DFT results

When MgCdS2 [R3m] (-1% biaxial strain in the (0001) plane) is calculated with DFT (PBEsol) (remark: without LO-TO splitting), the top zone-centre optical mode is 339 cm-1.

When KFeSe2 [C2/c] (-1.5% biaxial strain in the (001) plane) is calculated with PET-OMat-S (machine-learned potential) (remark: not the ground state), the cell volume per atom is 27 Å³ per atom.

When unstrained PbHfO3 (Pbam) is measured, the volume is 14.10 Å³/atom (100 K, diffraction). When antiferroelectric orthorhombic PbHfO3 (+1% [010] uniaxial strain) is calculated with CHGNet 0.3.0 (machine-learned potential), the cell volume per atom is 14 Å³ per atom.

We ran PET-OMat-S (machine-learned potential) on FeGa4 [Im-3m, #229] and found that its bulk modulus K is 88 GPa.

When ScPb2TaO6 [Amm2, #38] is calculated with DFT (PBEsol), the directionally averaged hole effective mass (harmonic mean) is 0.556 m0, the Hill shear modulus is 52.90 GPa and the E_VRH is 138.3 GPa.

We ran rev-vdW-DF2 on TiTaS4 [P-6m2, #187] and found that its mean density of states in a window of roughly ±0.2 eV centred on E_F is 0.473 states/eV per atom.

We ran r2SCAN+rVV10 on CdIn2GeO6 [P-6m2] (at 2.5 GPa) and found that its mean density of states in a window of roughly ±0.2 eV centred on E_F is 0.074 states/eV per atom.

We ran DFT (PBEsol) on Ga2AlSbAs2 [P3m1, #156] and found that its Hill shear modulus is 34.27 GPa, its E_VRH is 86.63 GPa, its stiffness matrix element C11 is 109.1 GPa, its stiffness matrix element C12 is 38.88 GPa, its stiffness matrix element C13 is 31.90 GPa and its stiffness matrix element C33 is 126.8 GPa.

When TiNiAl [Amm2] (+3% uniaxial strain along [010]) is calculated with MEAM (force field), the total energy per atom referenced to zero strain is 5.455 meV/atom and the applied uniaxial stress (σ > 0 for tension) is 4.334 GPa.

Measurements on SrRuO3 (Pnma) at ambient pressure find a volume of 12.08 Å³/atom (diffraction). We ran DFT (PBE) on cubic SrRuO3 [Pm-3m] (at 12 GPa) (remark: not the ground state) and found that its cell volume per atom is 12 Å³ per atom.

When FePtPdNi [Pmmm, #47] (-3.6% (010) biaxial strain) is calculated with DFT (PBE), the net magnetization is 1.2 μB/atom.

When Ag6ZnSn [Pmm2, #25] (external pressure of 10 GPa) is calculated with r2SCAN meta-GGA, the mean density of states in a window of roughly ±0.2 eV centred on E_F is 0.301 states/eV per atom.

We ran DFT (PBEsol) on a sheet of PtTe2 (remark: without LO-TO splitting) and found that its top zone-centre optical mode is 183 cm-1.

We ran MACE-MPA-0 (machine-learned potential) on Ba2PbHf3O9 [P4/mmm, #123] and found that its lowest zone-centre optic mode frequency (negative when imaginary) is -74.26 cm-1.

When Ba2SrHf3O9 [Amm2, #38] (lattice fixed to that of Ba2SrTi3O9) is calculated with DFT (PBE) (remark: doubtful), the directionally averaged hole effective mass (harmonic mean) is 1.105 m0.

When K4P3Br3 [Cm, #8] is calculated with SevenNet-0 (machine-learned potential), the cell volume per atom is 40 Å³ per atom.